Simulation summary

| Crystal | Space group | Case | experiment | Method | Remark | Result |
|---|---|---|---|---|---|---|
| Tl$_{3}$Ca$_{3}$SeS$_{2}$Cl$_{3}$ | Cm | -1% [100] uniaxial strain | - | HSE | - | calculated E$_{g}$^dir 3.546 eV |
| Xe | P6$_{3}$/mmc | at p = 1.5 GPa | Xe (Fm-3m) at ambient pressure: optical gap 8.36 eV (n=1 exciton in VUV absorption) | HSE06+D3 | - | calculated E$_{g}$^dir 7.488 eV |
| CdHfF6 | Fm-3m | at 16 GPa | - | HSE | - | calculated E$_{g}$^dir 8.866 eV |
| Sr$_{6}$S$_{5}$Se | C2/m | (001)-plane biaxial strain: +1.5% | - | HSE | - | calculated E$_{g}$^dir 3.797 eV; strain energy 3.585 meV/atom; half-trace of the in-plane stress tensor (compression negative) 1.343 GPa |
| GaIn$_{6}$LuN$_{8}$ | P3m1 | - | - | MGGAC | - | calculated E$_{g}$^dir 0.670 eV |
| TiCdTeO$_{6}$ | P312 | - | - | HSE | - | calculated E$_{g}$^dir 4.367 eV |
| ZnMg$_{5}$O$_{6}$ | P4/mmm | at p = 1.5 GPa | - | r²SCAN | - | calculated E$_{g}$^dir 4.622 eV |
| Mg2CdZn2S5 | I-4m2 | +3% biaxial strain in the (001) plane | - | DD-RSH-CAM | - | calculated E$_{g}$^dir 3.966 eV |
| TiSi2C3 | P3m1 | -2% uniaxial strain along [0001] | - | evGW0@r²SCAN | - | calculated E$_{g}$^dir 1.976 eV |
| AlB$_{2}$N$_{3}$ | Imm2 | -1.5% [010] uniaxial strain | - | LAK | - | calculated E$_{g}$^dir 4.534 eV |
| CaBa$_{4}$Te$_{5}$ | R$\bar{3}$m | - | - | r²SCAN+D3(BJ) | - | calculated E$_{g}$^dir 2.363 eV |
| YCaPS | R3m | - | - | GGA-PBEsol | - | calculated E$_{g}$^dir 1.034 eV |
| Cd$_{4}$Zn$_{2}$SeTe$_{5}$ | P3m1 | (0001)-plane biaxial strain: -1.5% | - | BEEF-vdW | - | calculated E$_{g}$^dir 0.370 eV |
| Cd3Sc3Sb3SeS2 | Cm | on the lattice of Cd3Sc3As3SeS2 | - | HSE | - | calculated E$_{g}$^dir 0.908 eV |
| Bi$_{5}$SbWO$_{12}$ | P1 | (010)-plane biaxial strain: +4.5% | - | HSE | - | calculated E$_{g}$^dir 3.550 eV |
| SrSbAsO$_{6}$ | P312 | - | - | rev-vdW-DF2 | - | calculated E$_{g}$^dir 3.413 eV |
| Al$_{2}$GaScN$_{4}$ | P$\bar{4}$2m | -1.5% [001] uniaxial strain | - | GGA-PBEsol | - | calculated E$_{g}$^dir 3.335 eV |
| Zn2STe | R3m | +3% biaxial strain in the (10-10) plane, other dimensions held | - | GGA-PBEsol | doubtful: the gap is so narrow that the bands may be crossed or inverted | calculated E$_{g}$^dir 0.062 eV |
| cubic diamond (C) | - | (110)-plane biaxial strain: +1.2% | unstrained C (diamond, Fd-3m): smallest direct gap 7.3 eV (Γ25'v to Γ15c) | SCC-DFTB (tight binding) | - | calculated E$_{g}$^dir 6.489 eV |
| Cd$_{2}$BeS$_{3}$ | P$\bar{3}$m1 | - | - | LDA+U | - | calculated E$_{g}$^dir 0.958 eV |
| Ga$_{2}$B$_{4}$As$_{3}$Sb$_{3}$ | P3m1 | (0001)-plane biaxial strain: +2% | - | M08-SO | - | calculated E$_{g}$^dir 2.867 eV |
| PtHfS$_{3}$Te | P3m1 | - | - | HSE06+D3(BJ) | - | calculated E$_{g}$^dir 1.346 eV; m$_{h}$* (harmonic average over directions) 0.916 m₀; isotropic shear modulus μ (Hill approximation) 32.49 GPa; VRH Young's modulus 80.18 GPa; second-order elastic constant C$_{11}$ 152.8 GPa; second-order elastic constant C$_{12}$ 38.35 GPa |
| MgSnO3 | R-3c | - | - | GW (G0W0 from PBE) | - | calculated E$_{g}$^dir 3.883 eV |
| TiBaO$_{3}$ | C222$_{1}$ | - | TiBaO3 (tetragonal, P4mm): smallest direct gap 3.13 eV (single crystal, 298 K, from k^2 extrapolation, optical absorption edge) | GW (G0W0 from PBEsol) | - | calculated E$_{g}$^dir 3.708 eV |